{"formula": "InGaN2", "sg": "R-3m", "case": "(010) surface, 7.9 Å film", "xc": "r²SCAN", "surface energy γ [J m-2]": 1.79}
{"formula": "Mg3Se2Te", "sg": "P-3m1, no. 164", "xc": "HSE06@PBE", "calculated largest spacing between adjacent energy levels near the Fermi level [eV]": 1.169, "calculated ε(lowest unoccupied) − ε(highest occupied) [eV]": 1.169}
{"formula": "Rb2SnBr2Cl4", "sg": "I4/mmm, no. 139", "xc": "GGA-PBEsol", "cell volume per atom [A^3/atom]": 30.2}
{"formula": "PbSnSe2", "sg": "R-3m", "case": "(11-20) surface, 8.5 Å film", "xc": "HSE06@PBE", "calculated bandgap energy [eV]": 1.24}
{"formula": "SrBiO2I", "sg": "Cmcm", "case": "(100) surface, 11.7 Å film", "xc": "HSEsol", "calculated Eg^dir [eV]": 2.555}
{"formula": "MoSSe", "sg": "P-6m2, no. 187", "case": "neutral sulfur-site vacancy, supercell of 24 atoms", "xc": "HSE", "calculated largest spacing between adjacent energy levels near the Fermi level [eV]": 0.453, "calculated ε(lowest unoccupied) − ε(highest occupied) [eV]": 0.453, "expt.": "MoSSe (P3m1): optical gap 1.68 eV (film, 1 layer, photoluminescence)"}
{"formula": "MoReS2Te2", "sg": "Imm2, no. 44", "case": "(110) surface plane, 10.2 Å slab", "xc": "rev-vdW-DF2", "remark": "doubtful: it includes the strain energy of another functional's geometry", "surface energy γ [J m-2]": 0.68}
{"formula": "AlIn2GaSe4", "sg": "I222, no. 23", "xc": "r²SCAN", "heat of formation [eV atom⁻¹]": -0.42}
{"formula": "GeSiO4", "sg": "Cmmm, no. 65", "case": "(010) surface plane, 12.3 Å slab", "xc": "MS2", "electron affinity [eV]": 5.36}
{"formula": "TaAg", "sg": "P4/nmm, no. 129", "case": "(001) surface plane, 18.1 Å slab", "xc": "WC", "vacuum work function [eV]": 4.65}
{"formula": "ScCrC2", "sg": "P63/mmc, no. 194", "case": "(11-20) surface plane, 4.9 Å slab", "xc": "GGA-PBE", "remark": "doubtful", "surface energy γ [J m-2]": 2.53}
{"formula": "2H delafossite GaCuO2", "case": "(10-10) surface plane, 5.2 Å slab", "xc": "r2SCAN+D3(BJ)-ATM", "surface energy γ [J m-2]": 0.99}
{"formula": "Y2Al2GeSi", "sg": "Amm2, no. 38", "xc": "GGA-PBEsol", "K0 [GPa]": 92}
{"formula": "In4GaAs5", "sg": "Imm2, no. 44", "case": "(100) surface plane, 8.6 Å slab", "xc": "r²SCAN", "electron affinity [eV]": 3.92}
{"formula": "NiAl", "case": "(11-20) surface slab, parent-cubic {110} orientation, thickness of about 8 Å, with replacement of the outermost aluminum by gallium", "xc": "r²SCAN", "vacuum work function [eV]": 4.52}
{"formula": "Mn3Sn", "sg": "P63/mmc, no. 194", "case": "substitutional gallium impurity at the tin site, 1/6 substitution", "xc": "GGA-PBEsol", "remark": "doubtful", "near-Fermi-level density of states (DOS, window half-width ≈ 0.4 eV) [states/eV per atom]": 1.146, "spin polarization around the Fermi energy [%]": 30.94}
{"formula": "B2PN", "case": "sheet", "xc": "GFN1-xTB (tight binding)", "calculated bandgap energy [eV]": 1.08}
{"formula": "Ta3VO10", "sg": "Pm, no. 6", "xc": "GGA-PBEsol", "unit-cell edge length a [Å]": 3.885, "lattice parameter b [Å]": 3.783, "c-axis lattice parameter [Å]": 12.69, "conventional unit cell angle β [°]": 90.14}
{"formula": "NbRu2Al", "sg": "P4/mmm, no. 123", "case": "(110) surface plane, 6.6 Å slab", "xc": "DFT-LDA", "calculated bandgap energy [eV]": 0.00}
{"formula": "2H-GaAs", "xc": "GGA-PBEsol", "cell volume per atom [A^3/atom]": 23.2, "expt.": "GaAs (F-43m): volume 22.59 Å³/atom (diffraction)"}
{"formula": "Pt2CoNi5", "sg": "Immm, no. 71", "xc": "GGA-PBEsol", "theoretical density [g/cc]": 13.09, "mean nearest-neighbor separation [Å]": 2.544, "unit-cell edge length a [Å]": 5.091, "lattice parameter b [Å]": 5.213, "c-axis lattice parameter [Å]": 7.102, "average nearest-neighbor distance around Ni (CN = 12) [Å]": 2.554}
{"formula": "MoSeTe", "sg": "P63mc", "case": "sheet, 1 layer", "xc": "rev-vdW-DF2", "mean nearest-neighbor separation [Å]": 2.605, "thickness t measured between outermost atomic centres [Å]": 3.483, "unit-cell edge length a [Å]": 3.417}
{"formula": "MgZn4O5", "sg": "C2/m, no. 12", "case": "(100) surface plane, 13.0 Å slab", "xc": "r2SCAN+D4", "electron affinity [eV]": 4.74, "expt.": "Zn0.8Mg0.2O (P63mc): electron affinity 3.7 eV (film, UPS and UV-vis Tauc gap)"}
{"formula": "CuAgIn2Se4", "sg": "I-4", "xc": "PET-OMAD-S (machine-learned potential)", "K0 [GPa]": 56}
{"formula": "TiGeSi", "sg": "Fdd2, no. 43", "case": "(010) surface plane, 6.5 Å slab", "xc": "r²SCAN", "near-Fermi-level density of states (DOS, window half-width ≈ 0.2 eV) [states/eV per atom]": 0.911}
{"formula": "Mn2Fe2Ni3Pt9", "sg": "I4/mmm, no. 139", "xc": "PET-OMat-S (machine-learned potential)", "heat of formation [eV atom⁻¹]": -0.28}
{"formula": "tetragonal HfO2", "case": "substitutional tantalum impurity at the hafnium site, +0.5% biaxial strain in the (001) plane, 1/8 doping", "xc": "MACE-MPA-0 (machine-learned potential)", "substitutional energy [eV]": 2.00}
{"formula": "Zr3Cu4Si2", "sg": "P-62m, no. 189", "case": "substitutional arsenic impurity at the silicon site, 25% As doping", "xc": "DFT-LDA", "near-Fermi-level density of states (DOS, window half-width ≈ 0.4 eV) [states/eV per atom]": 0.426}
{"formula": "Pb2Al3GaO8", "sg": "P1, no. 1", "xc": "GGA-PBEsol", "E_mix (ref. PbGa2O4 and PbAl2O4, both Ama2) [meV per atom]": 2.683}
{"formula": "SnSi2Ge3", "sg": "P3m1", "case": "(11-20) surface, 4.1 Å film, hydrogen-capped", "xc": "DFT-LDA", "electron affinity [eV]": 3.18}
{"formula": "lautite (CuAsS)", "case": "(010) surface plane, 5.6 Å slab", "xc": "GGA-PBEsol", "surface energy γ [J m-2]": 0.49}
{"formula": "InGaSTe", "case": "two-dimensional structure", "xc": "r²SCAN", "average in-plane Young's modulus Y2D [N/m]": 53.56}